First-principles data

When Cl substituting for N in Ti3CN2 (P-3m1) (1 in 8) is calculated with SCAN, the DOS within ~0.4 eV of E$_{F}$ is 0.362 states/eV per atom. When Pb substituting for Li in Li2CuP (P63/mmc) (1 in 16) is calculated with PBEsol, the DOS within ~0.4 eV of E$_{F}$ is 0.119 states/eV per atom. When a substitutional sulfur impurity at the selenium site in 1T-PtSe$_{2}$ (1 in 18) is calculated with rev-vdW-DF2, the DOS within ~0.4 eV of E$_{F}$ is 0.246 states/eV per atom. When L11 CuNi (#166) is calculated with r²SCAN (remark: doubtful), the DOS within ~0.4 eV of E$_{F}$ is 0.805 states/eV per atom, the spin polarization near E$_{F}$ is -39.81 % and the max. atomic spin moment m$_{s}$ is 0.321 μ_B. When a neutral S-on-W antisite in NbWS3Se (P3m1) (24-atom cell) is calculated with LDA (remark: doubtful), the DOS within ~0.4 eV of E$_{F}$ is 0.545 states/eV per atom. When a substitutional molybdenum impurity at the niobium site in ordered Ta$_{0.5}$Nb$_{0.5}$Co$_{2}$ (#216) (1 in 4) is calculated with PBEsol, the DOS within ~0.4 eV of E$_{F}$ is 1.489 states/eV per atom and the spin polarization near E$_{F}$ is -3.74 %. We ran PBEsol on V3Mn3Sn2 (P-6m2) and found that its DOS within ~0.4 eV of E$_{F}$ is 0.901 states/eV per atom, its spin polarization near E$_{F}$ is 8.21 % and its max. atomic spin moment m$_{s}$ is 1.523 μ_B. When Cr$_{2}$WP$_{3}$ (#187) is calculated with r²SCAN+rVV10, the DOS within ~0.4 eV of E$_{F}$ is 0.500 states/eV per atom. When a sheet of NbO2 is calculated with optB88-vdW (remark: doubtful), the DOS within ~0.4 eV of E$_{F}$ is 0.593 states/eV per atom. We ran LDA on a substitutional antimony impurity at the lead site (next to 6 Mg and 6 Pb) in Pb$_{2}$Mg (#187) (1 in 16) (remark: doubtful) and found that its DOS within ~0.4 eV of E$_{F}$ is 0.416 states/eV per atom. We ran r²SCAN on a neutral copper-on-gold antisite in Sn$_{2}$CuAu (#187) (32-atom cell) (remark: doubtful) and found that its DOS within ~0.4 eV of E$_{F}$ is 0.299 states/eV per atom. When Mo$_{2}$WNbSe$_{8}$ (#25) is calculated with vdW-DF, the DOS within ~0.4 eV of E$_{F}$ is 0.284 states/eV per atom. When Bi substituting for Ta in Ta3VZr4C4N4 (P3m1) (1 in 6) is calculated with PBEsol, the DOS within ~0.4 eV of E$_{F}$ is 0.532 states/eV per atom. When Co (#225) is calculated with PW91, the DOS within ~0.4 eV of E$_{F}$ is 1.071 states/eV per atom, the spin polarization near E$_{F}$ is -72.59 % and the max. atomic spin moment m$_{s}$ is 1.666 μ_B. Experimentally, Co (cubic close-packed (fcc), nanocrystalline, Fm-3m) has an ordered moment of 1.8 μB (film, 21.6 nm, for Co, 300 K, SQUID magnetometry). When the neutral nitrogen interstitial in simple cubic Ge (32-atom cell) is calculated with PBE, the DOS within ~0.4 eV of E$_{F}$ is 0.492 states/eV per atom. We ran revPBE on CuSnPF (#123) and found that its DOS within ~0.4 eV of E$_{F}$ is 0.149 states/eV per atom. We ran PBEsol on As substituting for Si (next to 5 Si and 5 Ti) in HfTi3Si8 (C222) (1 in 24) and found that its DOS within ~0.4 eV of E$_{F}$ is 0.340 states/eV per atom. We ran LDA on InLa$_{3}$ (#225) and found that its DOS within ~0.4 eV of E$_{F}$ is 1.730 states/eV per atom. We ran LDA on Zr substituting for Ti (site 3 of 3) in TiCu (Amm2) (8.33% Zr) and found that its DOS within ~0.4 eV of E$_{F}$ is 0.996 states/eV per atom. We ran revTPSS on ordered TiTa$_{0.5}$Nb$_{0.5}$B$_{4}$ (#47) and found that its DOS within ~0.4 eV of E$_{F}$ is 0.245 states/eV per atom. When a neutral N interstitial in LuThAl6 (P-6m2) (24-atom cell) is calculated with optB88-vdW, the DOS within ~0.4 eV of E$_{F}$ is 0.409 states/eV per atom. When FeIn2S4 (Fd-3m) is calculated with PBEsol, the DOS within ~0.4 eV of E$_{F}$ is 0.389 states/eV per atom, the spin polarization near E$_{F}$ is -96.21 % and the max. atomic spin moment m$_{s}$ is 3.156 μ_B. We ran r²SCAN+rVV10 on the neutral silicon vacancy (next to 1 Co and 5 Pt) in Pt$_{3}$CoSi$_{4}$ (#6) (32-atom cell) and found that its DOS within ~0.4 eV of E$_{F}$ is 0.259 states/eV per atom. When Ta2MoCN2 (Amm2) is calculated with WC, the DOS within ~0.4 eV of E$_{F}$ is 0.192 states/eV per atom. When ScTi2Ru3 (P-3m1) is calculated with PBEsol, the DOS within ~0.4 eV of E$_{F}$ is 0.379 states/eV per atom, the directionally averaged bare plasma frequency is 5.455 eV, the bare in-plane plasma frequency ω$_{p}$,ab is 5.397 eV, the Drude ħω_p (c-axis component) is 5.570 eV, the direction-averaged ρλ is 12.38 10⁻¹⁶ Ω m² and the ρλ perpendicular to the c-axis is 12.59 10⁻¹⁶ Ω m². We ran LDA on a substitutional palladium impurity at the gold site in δ-SnAu (#194) (6.25% Pd) and found that its DOS within ~0.4 eV of E$_{F}$ is 0.306 states/eV per atom. When a substitutional chlorine impurity at the nitrogen site in δ′-Ti$_{2}$N (1 in 10) is calculated with PBEsol, the DOS within ~0.4 eV of E$_{F}$ is 0.521 states/eV per atom. We ran PBEsol on Ge_Ga (4-fold site) in VGaC2 (P3m1, no. 156) (substitution level 1/8) and found that its DOS within ~0.4 eV of E$_{F}$ is 0.392 states/eV per atom. We ran r²SCAN on the neutral cobalt vacancy in CoIrTi$_{2}$ (#123) (32-atom cell) and found that its DOS within ~0.4 eV of E$_{F}$ is 0.578 states/eV per atom, its spin polarization near E$_{F}$ is 5.44 %, its cell spin magnetic moment is 2.926 μ_B and its max. atomic spin moment m$_{s}$ is 1.661 μ_B. We ran r²SCAN on the neutral molybdenum vacancy in ordered W$_{0.5}$Mo$_{0.5}$Si$_{2}$ (#65) (36-atom cell) and found that its DOS within ~0.4 eV of E$_{F}$ is 0.123 states/eV per atom. When a substitutional mercury impurity at the aluminum site (site 1 of 6) in Al$_{6}$NiPt$_{3}$ (#156) (16.7% Hg) is calculated with r²SCAN, the DOS within ~0.4 eV of E$_{F}$ is 0.272 states/eV per atom. When a substitutional phosphorus impurity at the selenium site (3-fold site) in GeSc$_{2}$Se$_{2}$Te$_{2}$ (#160) (1 in 8) is calculated with r²SCAN, the DOS within ~0.4 eV of E$_{F}$ is 0.116 states/eV per atom.